We ran r2SCAN meta-GGA on VRh3Ga2 (P4/mmm) and found that its lowest optical phonon at the zone centre (negative if imaginary) is 94.30 cm⁻¹.
When HfZr2As4 (I-42d) is calculated with PET-OMAD-S (machine-learned potential), the bulk modulus is 122 GPa.
When CrTi5Se6 (P-31m) is calculated with MACE-MPA-0 (machine-learned potential), the shear modulus (Hill average) is 55.25 GPa, the Young's modulus (Hill average) is 138.2 GPa, the highest zone-centre vibration of the computed cell is 237.0 cm⁻¹, the Poisson's ratio (Hill average) is 0.251, the longitudinal speed of sound in a polycrystal is 5.241 km/s and the transverse speed of sound in a polycrystal is 3.021 km/s.
When Mg2Zn4Se5Te (P3) is calculated with HSE06 hybrid DFT, the elastic constant C33 is 95.85 GPa, the elastic constant C44 is 19.26 GPa, the highest zone-centre vibration of the computed cell is 285.5 cm⁻¹, the Poisson's ratio (Hill average) is 0.318, the longitudinal speed of sound in a polycrystal is 4.297 km/s and the transverse speed of sound in a polycrystal is 2.220 km/s.
We ran SG4 on Pb5Au2O8 (I4/mmm) and found that its volume is 15.5 Å³ per atom.
We ran r2SCAN meta-GGA on CsCl-type rhodium aluminide (-2% strain applied along the [110] axis) (remark: without LO-TO splitting) and found that its highest zone-center phonon frequency is 311 cm⁻¹.
When Ag4Au3PdSc4 (Imm2) is calculated with SevenNet-l3i5 (machine-learned potential), the shear modulus (Hill average) is 28.37 GPa, the Young's modulus (Hill average) is 77.93 GPa, the highest zone-centre vibration of the computed cell is 208.9 cm⁻¹, the energy of mixing from ScAuAg and ScPdAg in the I4mm structure is 0.583 meV/atom, the Poisson's ratio (Hill average) is 0.373 and the longitudinal speed of sound in a polycrystal is 3.807 km/s.
When SnIn2TeO8 (Cmmm) is calculated with MACE-MPA-0+D3(BJ) (machine-learned potential), the formation energy is -1.66 eV per atom.
We ran HSE06 hybrid DFT on CuAuSr2 (Fm-3m) and found that its density of states within about 0.2 eV of the Fermi level is 0.726 states/eV per atom, its mean Fermi velocity is 6.207 10⁵ m/s, its shear modulus (Hill average) is 15.52 GPa, its Young's modulus (Hill average) is 39.86 GPa, its elastic constant C11 is 53.59 GPa and its elastic constant C12 is 19.40 GPa.
We ran HSE06 hybrid DFT on Nb3HfC4 (Pm-3m) and found that its density of states within about 0.2 eV of the Fermi level is 0.293 states/eV per atom.
In experiments on Ta0.5Nb0.5 (alloy, Im-3m), the Debye temperature is 239 K (calorimetric, T³ term of normal-state heat capacity). When ordered Ta0.5Nb0.5 (Cmme) is calculated with PET-OMat-S (machine-learned potential), the shear modulus (Hill average) is 17.55 GPa, the Young's modulus (Hill average) is 50.97 GPa, the Poisson's ratio (Hill average) is 0.452, the longitudinal speed of sound in a polycrystal is 4.013 km/s, the transverse speed of sound in a polycrystal is 1.188 km/s and the elastic Debye temperature is 153.0 K.
When Lu2Ba2O5 (P4/mmm) (pressurized to 12 GPa) is calculated with HSE06 hybrid DFT, the calculated smallest direct gap is 3.619 eV.
When TaNa3Se4 (I-42m) is calculated with SCAN (remark: doubtful: it includes the strain energy of another functional's geometry), the formation energy is -1.09 eV per atom.
When AlNiRuMn (F-43m) (+0.75% strain applied along the [001] axis) is calculated with HSE06 hybrid DFT, the volume is 13.0 Å³ per atom.
We ran AM05 on Al3PtNb2 (Cmmm) and found that its density of states within about 0.2 eV of the Fermi level is 0.346 states/eV per atom.
We ran AM05 on GaAuZr2 (Pmmm) and found that its calculated band gap is 0.00 eV.
When GaNiAuBa (R3m) is calculated with HSE06 hybrid DFT, the calculated band gap is 0.00 eV.
We ran r2SCAN meta-GGA on RuTa5 (P4/mmm) and found that its formation energy is -0.20 eV per atom.
When Ag2BaSiSe2S2 (Fmm2) is calculated with r2SCAN meta-GGA, the hole mass (harmonic mean over directions) is 0.489 m_e and the highest zone-centre vibration of the computed cell is 515.9 cm⁻¹.
We ran r2SCAN+rVV10 on SnScSbTe4 (R3m) (-2% strain applied along the [0001] axis) (remark: without LO-TO splitting) and found that its highest zone-center phonon frequency is 229 cm⁻¹.
We ran PET-MAD-S 1.6 (machine-learned potential) on Cd2HgSSe2 (P3m1) and found that its shear modulus (Hill average) is 14.18 GPa, its Young's modulus (Hill average) is 38.94 GPa, its elastic constant C11 is 74.40 GPa, its elastic constant C12 is 40.98 GPa, its elastic constant C13 is 37.11 GPa and its elastic constant C33 is 80.47 GPa.
We ran r2SCAN+rVV10 on PbBaF4 (P4/mmm) and found that its volume is 18.2 Å³ per atom.
We ran SevenNet-0 (machine-learned potential) on ordered Mg0.2Cd0.8O (I4/m) (-1% isotropic strain within the (100) plane) (remark: without LO-TO splitting) and found that its highest zone-center phonon frequency is 412 cm⁻¹.
We ran r2SCAN meta-GGA on NaAlS2 (P-4m2) and found that its formation energy is -1.36 eV per atom.
When ZnLa2Si (Fm-3m) is calculated with WC, the density of states within about 0.2 eV of the Fermi level is 0.703 states/eV per atom and the mean Fermi velocity is 3.605 10⁵ m/s.
When strontium carbonate (C2/m) is calculated with r2SCAN meta-GGA, the energy relative to the R3m structure is 9.65 meV/atom.
We ran DFT (PBEsol) on Ge3SSe2 (C2/c) and found that its shear modulus (Hill average) is 49.42 GPa, its Young's modulus (Hill average) is 119.3 GPa, its Poisson's ratio (Hill average) is 0.207, its longitudinal speed of sound in a polycrystal is 4.947 km/s, its transverse speed of sound in a polycrystal is 3.008 km/s and its elastic Debye temperature is 360.5 K.
When ZnGePAs (R3m) is calculated with r2SCAN meta-GGA (remark: without LO-TO splitting), the highest zone-center phonon frequency is 380 cm⁻¹.
We ran r2SCAN meta-GGA on WLuBa2O6 (C2/m) and found that its mean distance from the Ba site to its 5 nearest neighbours is 2.945 Å.
We ran HSE06 hybrid DFT on ordered Sc0.25In0.25Al0.5N (C2/m) and found that its bulk modulus is 235 GPa.
We ran r2SCAN+D3(BJ)-ATM on Zr4AlB7 (P-6m2) and found that its volume is 11.1 Å³ per atom.
When Rb2LiRhBr6 (P-3m1) is calculated with DFT (PBEsol), the mean electron effective mass is 0.99 electron masses.